DFT results

r²SCAN predicts that spinel Y2CdSe4 (applied [110]–[001] shear of +2.25%) has a calculated bandgap of 1.0 eV. SevenNet-l3i5 (machine-learned potential) predicts that Ge2HfSnO6 (space group P4/mmm) has a lowest q = 0 optical phonon frequency ν_opt (minus sign if imaginary) of -273.8 cm⁻¹. PBEsol predicts that Na2SiO3 (space group Cmc21) has a mean atomic volume of 13 Å^3/atom. Measurements on it find a volume of 12.58 Å³/atom (diffraction). r2SCAN+D3(BJ) gives ordered Sb2Se0.5Te2.5 (space group Cm, #8) (pressurized to 3 GPa) a longest Sb bond length in the first coordination shell of 3.216 Å and a ΔV/V0 of -9.927 %.